Simulation summary

* scheelite-type calcium molybdate in I41/a, No. 88: PET-OMAD-S (machine-learned potential) mean atomic volume 12.8 Å³/atom; vs experimental value: volume = 12.99 Å³/atom (298 K, diffraction)
* Cu2Ga2S3Se in R3m, No. 160: rVV10 mean atomic volume 21.0 Å³/atom
* niobium (Nb) in Fddd, No. 70, under an applied pressure of 9 GPa: r2SCAN meta-GGA mean atomic volume 17.5 Å³/atom; vs experimental value: Nb (Im-3m) at ambient pressure: volume = 18.07 Å³/atom (diffraction)
* B1 scandium arsenide: DFT (PBEsol) mean atomic volume 19.9 Å³/atom; vs experimental value: volume = 20.39 Å³/atom (diffraction)
* Ta3Pd in Pm-3n: vdW-DF-C09 density of states N(E) averaged over approximately E_F ± 0.2 eV 1.030 states/eV per atom
* SrNi3 in R-3m: r2SCAN meta-GGA wavenumber of the lowest-lying optical phonon at the Brillouin zone centre (negative if imaginary) 64.43 cm^-1
* CdHe2TiF6 in Fm-3m, No. 225: DSH calculated smallest direct gap 10.94 eV
* BaAu2SnS2Se2 in C2, No. 5: DFT (PBEsol) heat of formation -0.72 eV per atom
* Ta2Ru3Al in Cmmm, No. 65: DFT (PBEsol) (remark: without LO-TO splitting) ω_max(Γ) 325 cm^-1
* SiGe7 in P-4m2, at 2 GPa: DFT (PBEsol) (remark: without LO-TO splitting) ω_max(Γ) 402 cm^-1
* Ge3Pb2C3 in Fmm2, No. 42: HSE06 hybrid DFT mean atomic volume 17.3 Å³/atom
* V2CuS4 in Imm2, No. 44, under an applied pressure of 5 GPa: r2SCAN+D3(BJ)-ATM density of states N(E) averaged over approximately E_F ± 0.2 eV 0.615 states/eV per atom